PBE run on Ag1 Cu1 S1 [Cmcm] (remark: without LO-TO splitting) finished: highest zone-center phonon = 304 cm⁻¹
GFN1-xTB (tight binding) run on ordered InP0.5As0.5 [P3m1] finished: elastic constant C44 = 14.98 GPa, Poisson's ratio (Hill average) = 0.354, Vickers hardness (empirical estimate) = 2.953 GPa, longitudinal speed of sound in a polycrystal = 4.117 km/s, transverse speed of sound in a polycrystal = 1.956 km/s, elastic Debye temperature = 217.7 K
PBEsol+D3(BJ) run on RbAuC2N2 [R-3] finished: calculated smallest direct gap = 3.304 eV
GW (G0W0@PBE) run on B1 N1 [P-6m2], (0001) plane strained biaxially by +3% finished: calculated band gap = 5.71 eV; vs lab value: unstrained B1 N1 (P-6m2): optical gap 6.04 eV (deep-UV cryogenic micro-photoluminescence of the exciton)
PET-OMat-S (machine-learned potential) run on Co1 Fe1 Ni2 [R-3m] finished: lowest optical phonon at the zone centre (negative if imaginary) = 98.53 cm⁻¹
PBEsol run on As1 In6 P5 [Cm] finished: shortest distance from As to its first shell of neighbours = 2.609 Å, longest distance from As to its first shell of neighbours = 2.614 Å
HSE06@PBE run on I6 Pb1 Rb2 Sn1 [P4/mmm], same cell size and shape as Cs2PbSnI6 finished: calculated band gap = 1.33 eV
PBE run on ordered Sn0.5Ge0.5Se, two-dimensional crystal (remark: without LO-TO splitting) finished: highest zone-center phonon = 218 cm⁻¹
LDA (VWN) run on C2 Si1 Zr1 [R3m] finished: calculated smallest direct gap = 0.963 eV
HSE06@PBE run on Ge2N2O [Cmc21] finished: calculated band gap = 4.00 eV
PBEsol run on Co1 N1 [F-43m] finished: volume = 9.2 Å³ per atom
SevenNet-0+D3(BJ) (machine-learned potential) run on Bi2GaAlO6 [P-6m2] finished: shear modulus (Hill average) = 42.59 GPa, Young's modulus (Hill average) = 117.5 GPa, elastic constant C11 = 179.7 GPa, elastic constant C12 = 139.1 GPa, elastic constant C13 = 150.5 GPa, elastic constant C33 = 247.3 GPa